When AgCl (No. 186) is calculated with MACE-MPA-0+D3(BJ) (machine-learned potential), the C44 is 0.36 GPa and the polycrystalline Poisson's ratio ν (Hill average) is 0.493. In experiments on AgCl (cerargyrite, Fm-3m), the Poisson's ratio is 0.41.

When Cr2Tl (No. 139) (-1.5% biaxial strain in the (001) plane) is calculated with r2SCAN meta-GGA, the electronic density of states near the Fermi level (within about 0.2 eV) is 0.763 states/eV per atom, the ⟨vF⟩ is 3.604 10⁵ m/s, the strain energy per atom is 4.265 meV per atom and the average in-plane normal stress (+ tensile, − compressive) is -2.951 GPa.

We ran DFT (PBE) on Ge2HfO6Zr (No. 123) and found that its modulus of rigidity (Hill average) is 70.94 GPa, its VRH-averaged elastic modulus E is 186.0 GPa, its C11 is 253.4 GPa, its C12 is 155.7 GPa and its C13 is 82.68 GPa.

We ran MACE-MPA-0 (machine-learned potential) on O5SeSn (No. 62) and found that its V/N is 17 A^3/atom.

We ran r2SCAN meta-GGA on Pt3W (No. 139) (-1.5% biaxial strain in the (001) plane) and found that its lowest zone-center optical phonon frequency (negative if imaginary) is 108.6 1/cm.

When cubic perovskite CdCsF3 (No. 221) (+2% biaxial strain in the (001) plane, other dimensions held) is calculated with HSE06@PBE, the calculated direct gap Eg,dir is 6.358 eV.

When ordered InP0.2As0.8 (No. 119) (+3% uniaxial strain along [110], other dimensions held) is calculated with GFN1-xTB (tight binding), the strain energy per atom is 5.253 meV per atom and the uniaxial stress (+ tensile, − compressive) is 1.993 GPa.

When trirutile MgO6Sb2 (-1.5% biaxial strain in the (001) plane) is calculated with PBE0@PBE, the calculated VBM–CBM gap is 3.6 eV. Experimentally, unstrained MgO6Sb2 (P42/mnm) has a band gap of 4.05 eV (powder, UV-vis diffuse reflectance).

When CsF3Tl (No. 225) is calculated with DFT (PBE), the D_calc is 5.677 g/cm3, the average distance from each atom to its closest neighbor is 2.499 Å, the lattice constant a is 9.735 Å and the d_avg (F site to first-shell neighbours) is 2.204 Å. Measurements on CsF3Tl (Fm-3m) find a = 9.545 Å (synchrotron powder XRD).

We ran TPSS on K (Fm-3m) and found that its electronic density of states near the Fermi level (within about 0.2 eV) is 0.760 states/eV per atom and its ⟨vF⟩ is 8.103 10⁵ m/s.

We ran PET-MAD-S 1.6 (machine-learned potential) on BiLi2NbO6 (No. 146) (remark: without LO-TO splitting) and found that its top zone-centre optical mode is 789 1/cm.

We ran DFT (PBE) on CaCuO2 (Cmcm) and found that its V/N is 13 A^3/atom.

When CoNi3Si4 (No. 146) (+6.75% shear strain between [0001] and [11-20]) is calculated with r2SCAN meta-GGA, the electronic density of states near the Fermi level (within about 0.2 eV) is 0.281 states/eV per atom.

When DyLiSe2 (No. 166) is calculated with DFT (PBEsol), the ⟨vF⟩ is 0.554 10⁵ m/s, the spin polarization P close to the Fermi level is -98.13 % and the maximum spin magnetic moment on a single atom is 4.734 μB.

When CsCl-type LiPd is calculated with RPBE, the electronic density of states near the Fermi level (within about 0.2 eV) is 0.325 states/eV per atom and the ⟨vF⟩ is 7.654 10⁵ m/s.

When a 2D form of AlAuSe2 (+0.75% biaxial strain in its plane) is calculated with DFT (PBE), the strain energy per atom is 0.640 meV per atom and the avg. in-plane σ2D (tension > 0) is 0.339 N/m.

We ran PET-OMAD-S (machine-learned potential) on WMoN2 (P3m1) (-0.5% biaxial strain in the (10-10) plane) and found that its V/N is 10 A^3/atom.

When ordered Ta0.5Nb0.5O2 (No. 65) is calculated with DFT-LDA, the electronic density of states near the Fermi level (within about 0.2 eV) is 0.481 states/eV per atom.

When AgAlLi2 (No. 216) is calculated with rev-vdW-DF2, the electronic density of states near the Fermi level (within about 0.2 eV) is 0.327 states/eV per atom and the ⟨vF⟩ is 9.900 10⁵ m/s.

When HfNbSi8Ti2 (No. 38) is calculated with DFT (PBEsol), the electronic density of states near the Fermi level (within about 0.4 eV) is 0.338 states/eV per atom.

We ran DFT (PBEsol) on C4CdN4S4Zn (No. 82) (+1.2% biaxial strain in the (001) plane) and found that its calculated VBM–CBM gap is 3.5 eV.

When AgCuO (No. 67) (at 5 GPa) is calculated with DFT (PBEsol), the V/N is 13 A^3/atom.

When N4NbZr3 (No. 65) (+2.25% shear strain between [001] and [100]) is calculated with RPBE, the electronic density of states near the Fermi level (within about 0.2 eV) is 0.395 states/eV per atom.

When Co3Pt2Re3 (No. 38) is calculated with PET-OMat-S (machine-learned potential), the bulk modulus B is 251 GPa.